{"formula": "cubic AuSiAs", "sg": "F-43m", "xc": "WC", "theoretical electronic band gap [eV]": 0.00}
{"formula": "rhombohedral ScGaN2", "sg": "R-3m", "xc": "hybrid DFT (HSE06)", "theoretical electronic band gap [eV]": 2.65}
{"formula": "Ga4Te2SeS", "case": "freestanding sheet, ε = +2% along the shortest lattice translation, zero transverse strain", "xc": "HSE06@PBE", "theoretical electronic band gap [eV]": 2.08}
{"formula": "ZrS2", "sg": "P42/nmc", "xc": "HSE06@PBE", "theoretical electronic band gap [eV]": 1.88, "experiment": "ZrS2 (1T, P-3m1): band gap 1.7 eV"}
{"formula": "tetragonal MoCoNiSi6", "sg": "I4mm", "case": "biaxially strained by +1.5% in the (001) plane", "xc": "DFT (PBE)", "theoretical electronic band gap [eV]": 0.00}
{"formula": "rhombohedral CuNbO3", "sg": "R3c", "xc": "PBE+D2", "theoretical electronic band gap [eV]": 0.87, "experiment": "CuNbO3 (C2/m): band gap 1.89 eV (powder, diffuse reflectance)"}
{"formula": "zinc-blende gallium nitride", "sg": "F-43m", "case": "same cell size and shape as AlN", "xc": "PBE+D3", "theoretical electronic band gap [eV]": 2.27, "experiment": "unstrained GaN (cubic, F-43m): band gap 3.23 eV (300 K)"}
{"formula": "trigonal In2Ga2S2TeSe", "sg": "P3", "xc": "hybrid DFT (HSE06)", "theoretical electronic band gap [eV]": 0.74}
{"formula": "hexagonal NbPI", "sg": "P-6m2", "case": "biaxially strained by +1% in the (0001) plane", "xc": "r2SCAN+rVV10", "theoretical electronic band gap [eV]": 0.00}
{"formula": "trigonal GeBiSb3Te7", "sg": "P3m1", "xc": "DFT (r2SCAN)", "theoretical electronic band gap [eV]": 0.28}
{"formula": "rhombohedral MgCdZn3O5", "sg": "R3m", "case": "biaxially strained by +3% in the (10-10) plane", "xc": "DFT (PBE)", "theoretical electronic band gap [eV]": 0.39}
{"formula": "B-alpha cesium tin iodide", "xc": "PW91", "theoretical electronic band gap [eV]": 0.48}
{"formula": "orthorhombic LaSbN2I2", "sg": "Pmm2", "case": "pressure: 4 GPa", "xc": "hybrid DFT (HSE06)", "theoretical electronic band gap [eV]": 0.00}
{"formula": "Ba3Sn2TiO9", "sg": "P4/mmm", "xc": "DFT (PBEsol)", "theoretical electronic band gap [eV]": 1.56}
{"formula": "cubic AgNi2Al", "sg": "F-43m", "xc": "DFT (PBEsol)", "theoretical electronic band gap [eV]": 0.00}
{"formula": "HfTiVN3", "sg": "C2", "xc": "LAK", "theoretical electronic band gap [eV]": 0.00}
{"formula": "hexagonal SnGe3", "sg": "P-6m2", "case": "biaxially strained by +2% in the (0001) plane", "xc": "DFT-LDA", "theoretical electronic band gap [eV]": 0.00}
{"formula": "monoclinic Sn2GeSi", "sg": "Pm", "case": "uniaxial [001] strain of -2%", "xc": "DFT-LDA", "theoretical electronic band gap [eV]": 0.00}
{"formula": "tetragonal Pt2NiCu9", "sg": "P4/mmm", "xc": "optB86b-vdW", "theoretical electronic band gap [eV]": 0.00}
{"formula": "SnGaSbTe4", "case": "freestanding sheet", "xc": "HSE03", "remark": "doubtful: the step to a band edge, which was taken from another method's bands, may not hold here", "theoretical electronic band gap [eV]": 0.00}
{"formula": "monoclinic Sn5Si3C4", "sg": "Pm", "case": "same cell size and shape as Ge5Si3C4", "xc": "DFT (PBE)", "theoretical electronic band gap [eV]": 0.00}
{"formula": "trigonal Ca2MgF6", "sg": "P-3m1", "xc": "DFT-LDA", "theoretical electronic band gap [eV]": 6.05}
{"formula": "cubic MgPb2TeO6", "sg": "Fm-3m", "xc": "DFT (r2SCAN)", "theoretical electronic band gap [eV]": 3.31}
{"formula": "orthorhombic WMoO6", "sg": "Amm2", "xc": "rev-vdW-DF2", "theoretical electronic band gap [eV]": 0.16}